Calculated properties

| Compound | Symmetry | Case | Theory | Calculated band gap [eV] | experimental value |
|---|---|---|---|---|---|
| LiGaS2 | I-42d | lattice fixed to that of LiInS2 | HISS | 4.09 | unstrained LiGaS2 (orthorhombic Pna21): band gap 4.15 eV (single crystal, optical absorption) |